Computed values

[DFT (PBEsol)] MnCoNi₄ [Pmm2, orthorhombic]: lowest zone-center optical phonon frequency (negative if imaginary) = 107.4 cm⁻¹
[DFT (r2SCAN)] TaTiSn₂C₄ [P3m1, trigonal]: lowest zone-center optical phonon frequency (negative if imaginary) = 54.88 cm⁻¹
[PET-OMat-S (machine-learned potential)] Ta₅Ru [Cmmm, orthorhombic]: lowest zone-center optical phonon frequency (negative if imaginary) = 97.42 cm⁻¹
[hybrid DFT (HSE06)] Zr2Se [P-3m1], on the lattice of Zr2S: lowest zone-center optical phonon frequency (negative if imaginary) = 154.7 cm⁻¹
[DFT (PBEsol)] MgLa₂HfO₆ [R3̄, rhombohedral]: lowest zone-center optical phonon frequency (negative if imaginary) = -59.50 cm⁻¹, average electronic part of the relative permittivity = 4.791, directionally averaged long-wavelength refractive index = 2.189, optical anisotropy Δn (ne − no) = -0.107
[DFT (r2SCAN)] NiAs-type niobium(II) sulfide, +2% uniaxial strain parallel to [11̄00]: lowest zone-center optical phonon frequency (negative if imaginary) = 140.6 cm⁻¹
[hybrid DFT (HSE06)] Na2LiTaS4 [P-42m], -1% uniaxial strain along [100]: lowest zone-center optical phonon frequency (negative if imaginary) = 45.42 cm⁻¹
[DFT (PBEsol)] TiMo₂TaSi₄ [Pmm2, orthorhombic]: lowest zone-center optical phonon frequency (negative if imaginary) = 38.24 cm⁻¹
[DFT (PBEsol)] YNbO4 [P2/c], +2.4% uniaxial strain along [100]: lowest zone-center optical phonon frequency (negative if imaginary) = 143.2 cm⁻¹
[MACE-MPA-0 (machine-learned potential)] IrNiCu [P3m1, trigonal]: lowest zone-center optical phonon frequency (negative if imaginary) = 96.15 cm⁻¹
[PET-MAD-S 1.6 (machine-learned potential)] Cd₄HgSeTe₄ [I4̄, tetragonal], +2.4% uniaxial strain parallel to [110]: lowest zone-center optical phonon frequency (negative if imaginary) = 32.40 cm⁻¹
[r²SCAN+D4] BeTe (beryllium telluride) [P4₂/mnm, tetragonal], [110] axis strained by +2%, remaining dimensions unchanged: lowest zone-center optical phonon frequency (negative if imaginary) = 27.14 cm⁻¹, average electronic part of the relative permittivity = 6.516, directionally averaged long-wavelength refractive index = 2.553; vs measured: unstrained BeTe (F-43m): electronic permittivity 6.9, refractive index 2.65 (at 589 nm)
[HSE06+D3] SO₂ (sulfurous anhydride) [P1, triclinic], under an applied pressure of 2 GPa: lowest zone-center optical phonon frequency (negative if imaginary) = 63.98 cm⁻¹
[hybrid DFT (HSE06)] Ca₂H₃Br [P3̄m1, trigonal]: lowest zone-center optical phonon frequency (negative if imaginary) = 96.83 cm⁻¹
[hybrid DFT (HSE06)] ordered W₀.₇₅Mo₀.₂₅ [Cmmm, orthorhombic], at the lattice parameters of W₃Cr: lowest zone-center optical phonon frequency (negative if imaginary) = 112.7 cm⁻¹
[PET-MAD-S 1.6 (machine-learned potential)] Ir₅Pt [Cmmm, orthorhombic], +2% biaxial strain parallel to (001), zero out-of-plane strain: lowest zone-center optical phonon frequency (negative if imaginary) = 77.28 cm⁻¹
[DFT (PBEsol)] Pb4S3Se [R3m]: lowest zone-center optical phonon frequency (negative if imaginary) = 35.29 cm⁻¹, average electronic part of the relative permittivity = 10.73, directionally averaged long-wavelength refractive index = 3.275
[DFT (PBEsol)] Cs₂VMnF₆ [Fm3̄m, cubic], at the lattice parameters of Rb₂VMnF₆: lowest zone-center optical phonon frequency (negative if imaginary) = 84.00 cm⁻¹
[hybrid DFT (HSE06)] Rb₃K₃OSe₂ [Fmm2, orthorhombic]: lowest zone-center optical phonon frequency (negative if imaginary) = -37.64 cm⁻¹
[DFT (r2SCAN)] Sc₄SnO₈ [C2/m, monoclinic], at the lattice parameters of Sc₄GeO₈: lowest zone-center optical phonon frequency (negative if imaginary) = 106.8 cm⁻¹, average electronic part of the relative permittivity = 4.047, directionally averaged long-wavelength refractive index = 2.012
[PET-OMat-S (machine-learned potential)] FeSi₂ (iron disilicide) [P4/mmm, tetragonal], -2.4% biaxial strain parallel to (001), zero out-of-plane strain: lowest zone-center optical phonon frequency (negative if imaginary) = 226.2 cm⁻¹
[DFT (PBEsol)] Y₂Sb [P4/nmm, tetragonal]: lowest zone-center optical phonon frequency (negative if imaginary) = 76.99 cm⁻¹, phonon contribution to the basal-plane electrical resistivity at 300 K = 32.59 micro-ohm cm, phonon-limited resistivity along the c axis at 300 K = 152.8 micro-ohm cm, λep = 0.309, average distance an electron travels between collisions at 300 K = 4.744 nm
[PET-OMat-S (machine-learned potential)] In₄NAs₃ [R3m, rhombohedral], -0.8% (0001) biaxial strain: lowest zone-center optical phonon frequency (negative if imaginary) = 33.00 cm⁻¹
[DFT (r2SCAN)] HfMo₂PtS₈ [C2/m, monoclinic]: lowest zone-center optical phonon frequency (negative if imaginary) = -63.83 cm⁻¹